Simulation summary

We ran r2SCAN on AlBNP [Pmc21] (+3% biaxial strain parallel to (001)) and found that its calculated band gap is 0.68 eV.

When CuBO2 [C2/c] is calculated with r²SCAN+rVV10, the volume is 10.5 Å³ per atom.

When Ga2Zn2LaSr [P-3m1] is calculated with SevenNet-l3i5 (machine-learned potential), the energy of formation is -0.49 eV per atom.

We ran SevenNet-0 (machine-learned potential) on Al4AgSi [I41/amd] and found that its energy of formation is 0.02 eV per atom.

When Ga2NiPtCa [I-4m2] is calculated with r2SCAN, the density of states within about 0.2 eV of the Fermi level is 0.470 states/eV per atom, the Drude plasma energy (mean over directions) is 4.428 eV, the Drude plasma energy (in the basal plane) is 4.054 eV, the Drude plasma energy (along c) is 5.094 eV, the resistivity times mean free path, ρλ (mean over directions) is 14.62 10⁻¹⁶ Ω m² and the resistivity times mean free path, ρλ (in the basal plane) is 15.22 10⁻¹⁶ Ω m².

When Ti2AlCu [P4/mmm] is calculated with N12 (remark: doubtful: the cell is unstable against strain in DFT), the elastic constant C11 is 144.2 GPa, the elastic constant C12 is 75.01 GPa, the elastic constant C13 is 95.96 GPa, the elastic constant C33 is 155.9 GPa and the elastic constant C44 is 113.0 GPa.

We ran r2SCAN on GeSi5 [P3m1] and found that its energy of formation is 0.01 eV per atom.

We ran LDA on CuO [P42/mmc] and found that its density of states within about 0.2 eV of the Fermi level is 0.548 states/eV per atom and its mean Fermi velocity is 3.046 10⁵ m/s.

We ran LDA on MgCaSF2 [P4mm] (with the lattice vectors of SrMgSF2) and found that its calculated smallest direct gap is 2.871 eV.

We ran r2SCAN on SrC2N2Se2 [C2/c] and found that its density is 3.382 g/cm³, its mean distance to the nearest neighbour is 1.564 Å, its lattice constant a is 10.45 Å, its lattice constant b is 6.789 Å, its lattice constant c is 8.241 Å and its β of the conventional cell is 90.05 °.

We ran HSE06 on NaAgGa2Te4 [I-4] and found that its density is 4.968 g/cm³, its mean distance to the nearest neighbour is 2.706 Å, its lattice constant a is 6.658 Å, its lattice constant c is 11.77 Å, its mean distance from Ag to its 4 nearest neighbours is 2.863 Å and its mean distance from Na to its 4 nearest neighbours is 2.999 Å.

When SrCsP [P4/nmm] is calculated with PBEsol, the mean electron mass is 0.25 electron masses.

When InNaAg2I4 [P2/m] (with the lattice vectors of K2NaInI4) is calculated with TPSSh, the calculated smallest direct gap is 3.023 eV.

We ran PET-MAD-S 1.6 (machine-learned potential) on Sn2Ge3S2Te3 [Cm] (ε_[100] = -0.5%, uniaxial) (remark: without LO-TO splitting) and found that its top optical phonon is 258 cm⁻¹.

As measured, ZrS2 (P-3m1) at ambient pressure has a highest zone-centre phonon of 335 cm⁻¹ (Raman at room temperature). When zirconium(IV) sulfide [R-3m] (1.5 GPa) is calculated with r²SCAN+D3(BJ) (remark: without LO-TO splitting), the top optical phonon is 334 cm⁻¹.

We ran r²SCAN+D3(BJ)-ATM on AlLuY2O6 [R-3] (remark: doubtful) and found that its hole mass (harmonic mean over directions) is 1.273 m_e.

When SnKS3 [P-1] (-3% biaxial strain parallel to (001)) is calculated with r²SCAN+D3(BJ)-ATM, the volume is 25.7 Å³ per atom.

In experiments on unstrained BaAl2O4 (P6322), the volume is 14.88 Å³/atom (diffraction). When barium monoaluminate [Ama2] (+1% biaxial strain parallel to (001)) is calculated with rigid-ion Morse (force field), the volume is 14.6 Å³ per atom.

When Ga2ZnAgLa [F222] is calculated with PBEsol, the density of states within about 0.4 eV of the Fermi level is 0.417 states/eV per atom.

When Sc3Se2S [Cmcm] is calculated with r²SCAN+rVV10 (remark: doubtful: it includes the strain energy of another functional's geometry), the energy of formation is -1.93 eV per atom.

We ran PBEsol on ZnMg2O3 [C2/c] and found that its volume is 9.5 Å³ per atom.

We ran LDA on MgBeSe2 [I-42d] and found that its hole mass (harmonic mean over directions) is 0.467 m_e.

When AuScBaTe3 [P21/m] is calculated with HSE06, the calculated smallest direct gap is 0.860 eV.

As measured, SiO2 (P3221) has a volume of 13.03 Å³/atom (diffraction). We ran SevenNet-0+D3(BJ) (machine-learned potential) on silicon dioxide [I4/m] and found that its volume is 9.5 Å³ per atom.